Benchmark for C6H8Cu2I2N2 (P-1)

### Volume
| source | value | notes |
|---|---|---|
| r2SCAN+rVV10 | 12.41 Å³/atom | calculated |
| measured | 13.30 Å³/atom | 298 K, diffraction |